Calculated properties

formula & symmetry & case & functional & remark & result & lab value \\
\hline
AsTeSe & C2/m & - & HSE06 hybrid DFT & - & theoretical least direct gap 0.44 eV; theoretical band gap with spin-orbit coupling 0.23 eV & - \\
CeIrAsN & P4/nmm & - & r2SCAN meta-GGA & - & elongation of the equilibrium shape 1; flatness of the equilibrium shape 1.62; mean surface energy of the equilibrium shape 1.05 J/m²; formation energy of a 5 nm particle -1.008 eV per atom; sphericity of the equilibrium shape 0.89; share of the equilibrium shape on {001} 14 % & - \\
MnCoAs & Pnma & - & r2SCAN meta-GGA & - & shear modulus 66 GPa; Young's modulus 160 GPa & - \\
ordered PbBr$_{0.5}$Cl$_{1.5}$ & C2/m & - & HSE06 hybrid DFT & - & theoretical band gap 3.92 eV & - \\
D03 Fe$_3$Ge & - & - & r2SCAN meta-GGA & - & volume 11.9 Å³/atom & Fe3Ge (P63/mmc): volume 12.21 Å³/atom (diffraction) \\
Cu2SiO3 & Cmc21 & - & HSE06 hybrid DFT & - & net magnetic moment 0.00 μB/atom & - \\
ZrMnSi(101) surface & Pnma & - & r2SCAN meta-GGA & - & work function 3.57 eV & - \\
DyMg2Cu9 & P63/mmc & - & r2SCAN meta-GGA & 4f moments left out & net magnetic moment 0.00 μB/atom & - \\
Ca3V2O8 & C2/m & - & HSE06 hybrid DFT & - & volume 13.1 Å³/atom & - \\
BaErAuSe$_3$ & Cmcm & - & r²SCAN+rVV10 & - & formation energy -1.74 eV/atom & - \\
MgZn2S3 & Cmc21 & - & r2SCAN meta-GGA & - & volume 20.6 Å³/atom & - \\
NbGe2 & P6222 & (11-21) surface & the study of adsorption in HSE06 (starting from r²SCAN's structures) & - & adsorption energy of H by HSE06 -0.14 eV; adsorption energy of S by HSE06 -1.42 eV; adsorption energy of H less that of S by HSE06 1.28 eV & - \\
V2O3 & Ia-3 & - & HSE06 hybrid DFT & - & largest atomic moment 1.54 μB; magnetisation 0.00 T; lead of parallel spins over the best other order -12 meV per magnetic atom & ordered moment 0.71 μB (cubic bixbyite, for V, 4 K, neutron powder diffraction) \\
Zn2TaN3 & Cmc21 & - & r2SCAN meta-GGA & - & density 7.76 g/cm³; energy above competing phases -106 meV/atom; cohesive energy 4.87 eV/atom & - \\
Hg4TeSeS2 & I-42m & - & HSEsol & - & density 7.97 g/cm³; energy above competing phases 22 meV/atom & - \\
AcAl3 & P63/mmc & - & r2SCAN meta-GGA & - & density 5.23 g/cm³; energy above competing phases -16 meV/atom; cohesive energy 3.98 eV/atom; states at Fermi level 0.36 per eV per atom & - \\
CsBF$_4$ & Pnma & - & r²SCAN+rVV10 & - & shear modulus 7 GPa; Young's modulus 19 GPa & - \\
ordered Hf$_{0.5}$Ti$_{0.5}$C & R-3m & Ge as a dilute alloying solute & r2SCAN meta-GGA & - & heat of solution of Ge 2.25 eV; heat of solution of Ge at saturation 3.04 eV; change of volume by one atom of Ge 12.7 Å³ & - \\
CaTa2O6 & P-31m & - & r²SCAN+rVV10 & - & bulk modulus 120 GPa & - \\
Cu$_2$ZnSnSe$_2$S$_2$ & C2 & - & r2SCAN meta-GGA & - & density 5.18 g/cm³; energy above competing phases 18 meV/atom; cohesive energy 3.45 eV/atom & - \\
La$_6$MgSi$_2$ & Immm & - & r2SCAN meta-GGA & - & bulk modulus 38 GPa & - \\
Tb$_2$Zn$_2$Ga$_3$(021) surface & Cmcm & - & r2SCAN meta-GGA & - & work function 3.83 eV & - \\
Sb(TeO$_3$)Cl & Pnma & scheme: MBD-FI, parts: layers & HSE06+MBD-FI (on r²SCAN+D4's structures) & - & exfoliation energy in HSE06+MBD-FI 26.3 meV/Å² & - \\
TiMoSi & Pnma & elements: metals & r2SCAN meta-GGA & - & energy of the cheapest swap of two unlike atoms 0.58 eV & - \\
ordered In$_{0.875}$Al$_{0.125}$Sb & F-43m & - & G0W0 with spin-orbit coupling & - & theoretical band gap 0.32 eV & - \\
LuCuO$_3$(100) surface & Pnma & - & r²SCAN+U & - & ionization energy 6.33 eV & - \\
NdFeO$_3$ & Pnma & - & HSE06 hybrid DFT & - & density 6.95 g/cm³; energy above competing phases -12 meV/atom & density 6.97 g/cm³ (orthorhombic perovskite, X-ray density) \\
Ce6YO12 & R-3 & - & r2SCAN meta-GGA & the magnetic order is undecided & largest atomic moment 0.48 μB; magnetisation 0.12 T; lead of parallel spins over the best other order 4 meV per magnetic atom & - \\
Mn2Te3O8 & C2/c & - & r²SCANh & - & volume 15.7 Å³/atom & volume 15.67 Å³/atom (diffraction) \\
Sc$_2$RhIn(001) surface & P4/mmm & - & the study of adsorption in HSE06 (starting from r²SCAN's structures) & - & adsorption energy of O by HSE06 -2.695 eV & - \\
florenskyite (TiFeP) & - & (112) surface, slab: large & RPBE & - & adsorption energy of N by RPBE -1.69 eV & - \\
Zr$_9$Mo$_4$O$_3$ & P6$_3$/mmc & - & r2SCAN meta-GGA & - & bulk modulus 165 GPa & - \\